| Compound | Space group | System | Method | Cell volume per atom [Å3/atom] | lab value |
|---|---|---|---|---|---|
| trigonal Co2NiAl6 | P-3m1 | - | LDA | 14.3 | - |
| tetragonal MgCu2TiTe4 | I-4 | - | PBE | 29.3 | - |
| hexagonal Hf3Zr5N8 | P-6m2 | ordered, space group P-6m2, 12% unlike pairs | MACE-MPA-0 (machine-learned potential) | 12.0 | - |
| fcc Ag | - | - | PBEsol | 16.8 | volume = 17.05 Å³/atom (293 K, diffraction) |
| orthorhombic CaCeCoO4 | Aem2 | - | MACE-MPA-0 (machine-learned potential) | 13.0 | - |
| AlBP2 | C2/m | - | rev-vdW-DF2 | 14.6 | - |
| low quartz (SiO2) | - | under biaxial strain of -2% in the (0001) plane | non-SCC DFTB (tight binding) | 11.8 | unstrained SiO2 (P3221): volume = 12.54 Å³/atom (diffraction) |
| rhombohedral RhCo | R-3m | - | PBE | 12.8 | - |
| trigonal GaAlNSb | P3m1 | - | PBE | 19.0 | - |
| Pd2Ru2GeSi | P-6m2 | - | PBEsol | 13.7 | - |
| monoclinic Hf5C3Si2 | C2/m | 3 GPa | PET-OMAD-S (machine-learned potential) | 14.4 | - |
| InSbO4 | P3121 | - | MACE-MPA-0 (machine-learned potential) | 19.0 | - |
| rhombohedral Ni3Fe | R-3m | 6 GPa | SevenNet-0 (machine-learned potential) | 10.4 | Ni3Fe (Pm-3m) at ambient pressure: volume = 11.14 Å³/atom (diffraction) |
| trigonal Mo2Pt3 | P-3m1 | - | r2SCAN | 15.6 | - |
| periclase (MgO) | - | under biaxial strain of -0.8% in the (111) plane | PBEsol | 9.3 | unstrained MgO (Fm-3m): volume = 9.35 Å³/atom (300 K, diffraction) |
| orthorhombic Th3Tl5 | Cmcm | under biaxial strain of +0.5% in the (001) plane | PBEsol | 27.7 | - |